r²SCAN gives the Sr-Pd-Tl compound Sr₂Pd₄Tl₃ (Cmce) a volume of 22.8 Å^3/atom. r²SCAN+U predicts that T′-phase praseodymium cuprate (remark: 4f moments left out) has a maximum on-site magnetic moment of 0.56 μB, a saturation magnetic polarisation J_s of 0.00 T and a lowest energy among non-FM spin configurations, referenced to FM of -156 meV per magnetic atom. Experimentally, it has an ordered moment of 0.4 μB (for Cu, at a low temperature, by neutron scattering). G0W0 with spin-orbit coupling predicts that Ti3GeO8 (C222) has a computed energy band gap of 4.19 eV. HSE predicts that CuCdGaS3 (Cm) has a highest Γ-point phonon frequency without LO–TO splitting (HSE06) of 377 cm-1, an absolute Raman efficiency of the dominant line in the 150 to 450 cm⁻¹ window at the HSE06 level of 543.6 10⁻⁹ per cm and steradian, a HSE06-calculated total Raman efficiency S_tot in the 150–450 cm⁻¹ window without LO lines of 2343.1 10⁻⁹ per cm and steradian and an area of the most intense Raman band in the 150–450 cm⁻¹ range as a percentage of the full-spectrum area (HSE06) of 20 %. r²SCAN gives L10 MnPd (P4/mmm) an E_form of -0.55 eV per atom. r²SCAN with the coupling to phonons gives the Pr-Pt compound Pr₇Pt₃ (P6₃mc) an electronic heat capacity coefficient γ_el (r2SCAN functional) of 33.52 mJ/(mol K²). r²SCAN predicts that Y2PdSb2 (P-4m2) has an E_form of -1.26 eV per atom. r²SCAN gives CuAuTe3 (C2/c) a magnetization M of 0.00 μB per atom. HSE predicts that Sr₂Ti₃O₈ (strontium titanium oxide) (Cmm2) has a computed min. direct gap of 3.74 eV, a computed band gap in the presence of spin-orbit coupling of 3.31 eV, a D_calc of 4.83 g/cm3 and a decomposition energy (negative if stable) of 39 meV atom⁻¹. r²SCAN, initial state alone gives RbLiCeO3 (Cmcm) (element: O) an average oxygen 1s XPS binding energy (initial-state estimate) of 526.10 eV and a range of initial-state O 1s binding energies across sites of 0.06 eV. r²SCAN predicts that the (101̄0) face of Ba-Ag-Cd compound BaAg₃Cd₂ (P6/mmm) has an electron work function of 2.59 eV. r²SCAN+rVV10 gives the (211) face of In₅Bi₂Te (indium bismuth telluride) (I4/mcm) a surface energy σ of 0.44 J m⁻². r²SCAN gives the Zr-Bi compound Zr₃Bi (I4̄) a volume of 24.1 Å^3/atom. HSE06 with spin-orbit coupling where it matters, at 300 K gives zinc-blende ZnTe a density of states effective mass for electrons m_de with the HSE06 hybrid functional of 0.12 m_e. r²SCAN gives the (201̄) face of La-Mg-Sn compound La₃Mg₇Sn₄ (C2/m) a surface energy σ of 0.85 J m⁻². r²SCAN gives 1T-TiTe2 (P-3m1) a volume of 28.8 Å^3/atom. In the lab, it shows a volume of 26.76 Å³/atom (diffraction).